Simulation summary

Compound; Space group; Case; Theory; Remark; Result; experiment
ZrSiO₄; #141; -; HSE06; -; "calculated largest energy gap near the Fermi level 6.545 eV; calculated electronic gap between occupied and empty levels 6.545 eV"; band gap = 7.1 eV (estimate from synchrotron-excited luminescence spectra)
orthorhombic BaSi₂; -; -; HSE06; -; "calculated largest energy gap near the Fermi level 1.267 eV; calculated electronic gap between occupied and empty levels 1.267 eV"; band gap = 1.3 eV
ScIn₃S₆; #11; neutral S vacancy (site 1 of 6), supercell size: 40 atoms; HSE06; -; "calculated largest energy gap near the Fermi level 1.693 eV; calculated electronic gap between occupied and empty levels 1.693 eV"; -
NaPbIrH₆; #216; -; B3PW91; -; "calculated largest energy gap near the Fermi level 3.372 eV; calculated electronic gap between occupied and empty levels 3.372 eV"; -
Y3Sc2AlN6; C2/m; -; rMS-RPBEl; -; "calculated largest energy gap near the Fermi level 0.439 eV; calculated electronic gap between occupied and empty levels 0.439 eV"; -
La₄Ti₃O₁₂; #148; Bi-on-Ti substitution (site 2 of 2), sublattice concentration 1/6; TM; -; "calculated largest energy gap near the Fermi level 1.469 eV; calculated electronic gap between occupied and empty levels 0.336 eV"; undoped La4Ti3O12 (R-3): band gap = 3.95 eV (powder, diffuse reflectance onset)
Hg₂Zn₅S₆Se; #1; neutral Zn vacancy (site 3 of 5), supercell size: 28 atoms; HSE06; doubtful: the run may have ended in a false, metastable or unconverged electronic or spin state; "calculated largest energy gap near the Fermi level 1.873 eV; calculated electronic gap between occupied and empty levels 0.000 eV"; -
Zr2TiS2Se4; P3m1; neutral Se vacancy (site 2 of 4), 36-atom cell; HSE06+D3(BJ); -; "calculated largest energy gap near the Fermi level 0.286 eV; calculated electronic gap between occupied and empty levels 0.000 eV"; -
LaBiO3; R-3; -; HSE12; -; "calculated largest energy gap near the Fermi level 4.385 eV; calculated electronic gap between occupied and empty levels 4.385 eV"; -
FeSi-type RuSi; P213; S substituting for Ru, 1 in 16; HSE06; -; "calculated largest energy gap near the Fermi level 0.550 eV; calculated electronic gap between occupied and empty levels 0.000 eV"; undoped RuSi (P213): band gap = 0.31 eV (activated resistivity)
ordered LiCl₀.₇₅Br₀.₂₅; #221; -; PBEsol; -; "calculated largest energy gap near the Fermi level 5.903 eV; calculated electronic gap between occupied and empty levels 5.903 eV"; -
ordered MoS₁.₇₅Te₀.₂₅; #156; neutral S vacancy (site 1 of 7), supercell size: 36 atoms; HSE06+D3(BJ); -; "calculated largest energy gap near the Fermi level 0.329 eV; calculated electronic gap between occupied and empty levels 0.329 eV"; -
Ga₇BAs₄Sb₄; #38; Zn-on-Ga substitution (site 3 of 5), sublattice concentration 1/14; r²SCAN+rVV10; -; "calculated largest energy gap near the Fermi level 0.305 eV; calculated electronic gap between occupied and empty levels 0.000 eV"; -
Ba₆PtS₅; #12; -; HSEsol; -; "calculated largest energy gap near the Fermi level 3.406 eV; calculated electronic gap between occupied and empty levels 3.406 eV"; -
Cd₃SSe₂; #156; In-on-Cd substitution (site 3 of 6), sublattice concentration 1/18; HSE06; -; "calculated largest energy gap near the Fermi level 1.046 eV; calculated electronic gap between occupied and empty levels 0.000 eV"; -
NaTi2Cl6; P-31m; neutral Ti vacancy, 27-atom cell; HSE06; doubtful; calculated largest energy gap near the Fermi level 1.458 eV; -
Mo₄SSe₆Te; #156; neutral Se self-interstitial, supercell size: 48 atoms; HSE06+D3(BJ); doubtful: the cells may differ in a second way, such as a distortion that only some of them made, so their differences needn't come from the stated change; "calculated largest energy gap near the Fermi level 0.359 eV; calculated electronic gap between occupied and empty levels 0.359 eV"; -
RbLaMo₂O₈; #126; Ca-on-Rb substitution, sublattice concentration 1/4; GAM; -; "calculated largest energy gap near the Fermi level 3.492 eV; calculated electronic gap between occupied and empty levels 0.000 eV"; -
Ga₂Al₃P₃Sb₂; #44; neutral P on the Ga site, supercell size: 30 atoms; HSE06; -; "calculated largest energy gap near the Fermi level 0.729 eV; calculated electronic gap between occupied and empty levels 0.729 eV"; -
CuBS₂; #122; -; LDA; -; "calculated largest energy gap near the Fermi level 1.613 eV; calculated electronic gap between occupied and empty levels 1.613 eV"; band gap = 3.61 eV (powder, UV-Vis diffuse reflectance)
YAgW₂O₈; #12; neutral O vacancy (site 3 of 5), supercell size: 24 atoms; HSE06; doubtful; calculated largest energy gap near the Fermi level 2.168 eV; -
Cd₃Zn₃S₄Te₂; #156; Hg-on-Zn substitution (site 3 of 3), sublattice concentration 1/12; RS-DDH; -; "calculated largest energy gap near the Fermi level 1.165 eV; calculated electronic gap between occupied and empty levels 1.165 eV"; -
SnSi₁₁; #21; -; GFN1-xTB (tight binding); -; "calculated largest energy gap near the Fermi level 0.231 eV; calculated electronic gap between occupied and empty levels 0.231 eV"; -
Ga4NP2As; Pmm2; -; r2SCAN; -; "calculated largest energy gap near the Fermi level 0.598 eV; calculated electronic gap between occupied and empty levels 0.598 eV"; -